Within PBEsol, Co5Au (Cmmm) (on the lattice of Pd5Au) is found to have an average DOS within approximately ±0.2 eV of the Fermi level of 1.388 states/eV per atom, a spin polarization ratio near the Fermi energy of -76.91 % and a maximum local spin moment of 1.938 μ_B.
CuO (copper monoxide) (Cmce) (in the SnO lattice) was studied in rev-vdW-DF2, where its mean nearest-neighbour (NN) spacing equals 1.935 Å and its average distance from the Cu site to its 4 nearest neighbors equals 2.170 Å.
K2Hf2O5 (C2/m) was studied in HSE06, where its onset energy of strong light absorption (abs. coeff. 10/μm) equals 6.818 eV, its reflectivity R(λ = 589 nm) equals 7.141 %, its RI at 589 nm equals 1.729, its optical constant k at λ = 589 nm equals 0.000, its RI at 193 nm equals 2.147 and its optical constant k at λ = 193 nm equals 0.048.
Within PBEsol, AgSnSb (silver tin antimonide) (P3m1) (biaxially strained by +1% in the (0001) plane) is found to have an average DOS within approximately ±0.2 eV of the Fermi level of 0.471 states/eV per atom, a ⟨v_F⟩ of 9.488 10⁵ m/s, an E(ε) − E(0) of 0.334 meV atom⁻¹ and an average in-plane stress (tensile positive) of 0.031 GPa.
Within r2SCAN+rVV10, NiVO4 (nickel vanadium oxide) (C2/m) (ε = +3% along [010], all other strain components zero) is found to have an average DOS within approximately ±0.4 eV of the Fermi level of 0.198 states/eV per atom, a spin polarization ratio near the Fermi energy of 90.52 % and a maximum local spin moment of 0.944 μ_B.
Ru3Al2Si (ruthenium aluminum silicide) (Cmmm) (biaxially strained by +4.5% in the (100) plane) was studied in PBEsol, where its computed bandgap energy equals 0.0 eV.
GdSb2O4Cl (P4/mmm) was studied in HSE06 (remark: doubtful: it includes the strain energy of another functional's geometry), where its formation enthalpy equals -2.0 eV per atom.
Within HSE06, Zr6GaP2 (zirconium gallium phosphide) (P-62m) is found to have an average DOS within approximately ±0.2 eV of the Fermi level of 0.216 states/eV per atom.
When Mg4Ta2O9 (P-3c1) is measured, the volume is 10.82 Å³/atom (diffraction). corundum-type Mg4Ta2O9 was studied in r2SCAN, where its atomic volume equals 11 A^3/atom.
Ga2Hf2O7 (gallium hafnium oxide) (C2/m) was studied in HSE06, where its computed bandgap energy equals 4.6 eV.
Within TASK, Be2CuScTe4 (beryllium copper scandium telluride) (I-42m) (in the Be2CuGaTe4 lattice) is found to have a computed lowest direct bandgap of 1.985 eV.
TlGaF6 (R-3) (+3% biaxial strain in the (0001) plane) was studied in PET-OMAD-S+D3(BJ) (machine-learned potential), where its atomic volume equals 14 A^3/atom.
Within HSE06, Fe2CoNiGe8 (iron cobalt nickel germanide) (Immm) (remark: doubtful: it includes the strain energy of another functional's geometry) is found to have a formation enthalpy of 0.2 eV per atom.
Within r2SCAN+SOC, K2TaAlO6 (potassium tantalum aluminum oxide) (Fm-3m) (ε = -4.5% along [001], all other strain components zero) is found to have an average DOS within approximately ±0.2 eV of the Fermi level of 0.576 states/eV per atom, an E(ε) − E(0) of 27.00 meV atom⁻¹ and a uniaxial stress σ (positive in tension) of -17.73 GPa.
Within HSE06+D3, C8H9NOS (P-1) (at p = 1.5 GPa) is found to have a computed bandgap energy of 4.5 eV.
Within MACE-MPA-0 (machine-learned potential), intermetallic SrPtGa6 (P4/mmm) (remark: without LO-TO splitting) is found to have a highest Γ-point phonon frequency of 213 cm-1.
Within PBEsol, CsMg3CdP3 (cesium magnesium cadmium phosphide) (Pmm2) (in the CsMg3CdAs3 lattice) is found to have a bulk modulus of 23 GPa.
TiOF (P41212) was studied in HSEsol, where its net spin moment equals 0.3 Bohr magnetons per atom.
Within HISS, intermetallic ZrFeNi6 (P4/mmm) is found to have a computed bandgap energy of 0.0 eV.
Within r2SCAN, intermetallic Ir2NiCuAl2 (P4mm) (ε = -3.6% along [110], all other strain components zero) (remark: doubtful) is found to have an E(ε) − E(0) of 22.34 meV atom⁻¹.
Within BEEF-vdW, HfBi2Sb (hafnium bismuth antimonide) (Cmc21) is found to have an average DOS within approximately ±0.2 eV of the Fermi level of 0.486 states/eV per atom.
Within PBEsol, RbTe (rubidium telluride) (P-62m) (at p = 0.5 GPa) (remark: doubtful: the gap is so narrow that the bands may be inverted) is found to have a hole conductivity effective mass (directional harmonic mean) of 1.143 m₀.
In experiments on KTaO3 (Pm-3m), the bulk modulus is 230 GPa. Within r2SCAN, KTaO3 (Pm-3m) is found to have a bulk modulus of 210 GPa.
Within HSE06, Al5P4As (R-3m) is found to have an atomic volume of 16 A^3/atom.
Within MACE-MPA-0 (machine-learned potential), Rb4TeSSe4 (Cm) (biaxially strained by +2.4% in the (100) plane) is found to have an E(ε) − E(0) of 2.446 meV atom⁻¹ and an average in-plane stress (tensile positive) of 0.422 GPa.
Within evGW@r2SCAN, C4H4Cl2 (P-1) (at p = 4.5 GPa) is found to have a computed bandgap energy of 4.9 eV.
A15 Nb3Ir (biaxially strained by -2.4% in the (111) plane) was studied in PBEsol, where its average DOS within approximately ±0.2 eV of the Fermi level equals 0.691 states/eV per atom, its E(ε) − E(0) equals 21.90 meV atom⁻¹ and its average in-plane stress (tensile positive) equals -8.930 GPa.
Within DD-PBE0, SO2 (Aea2) (at 2 GPa) is found to have a computed lowest direct bandgap of 6.976 eV.
Within bond-order (force field), Cd4Te3Se (P-43m) (biaxially strained by -0.8% in the (001) plane) is found to have an E(ε) − E(0) of 0.719 meV atom⁻¹ and an average in-plane stress (tensile positive) of -0.446 GPa.
Within EAM (force field), intermetallic PtPd4Cu3 (Pmmm) is found to have a minimum optical phonon frequency ω_min at the Γ point (imaginary modes negative) of 92.07 cm-1.
GaAlTe2 (gallium aluminum telluride) (P-6m2) was studied in B1WC, where its computed bandgap energy equals 1.3 eV.
PbTi3O7 (lead titanium oxide) (P21/m) (ε = -3% along [100], all other strain components zero) was studied in HSEsol, where its computed lowest direct bandgap equals 3.547 eV.